TiCu3Ag5 (No. 44); PBEsol+DMFT; largest lasting magnetic moment of any d shell in the paramagnetic regime: 0.953 μB; maximum equal-time d-shell moment: 1.861 μB; quasiparticle mass enhancement 1/Z: 1.520
MgScAu4Al2 (R-3m), neutral Al-on-Au antisite (next to 4 Al, 6 Au, 3 Mg and 1 Sc), 32-atom cell, from the pure elements; DFT-PBEsol; formation energy: 0.79 eV
ZrSe2 (No. 187), two-dimensional crystal, number of layers: 2; r²SCAN+D3(BJ); E_vac − E_CBM: 5.58 eV; vs measured: ZrSe2 (P-3m1): electron affinity 5.02 eV ((001) face, photoemission threshold minus known band gap)
BaAlSnH (No. 156), neutral missing Sn atom, 36-atom supercell; DD-r²SCANH; maximum spin magnetic moment on a single atom: 0.112 μB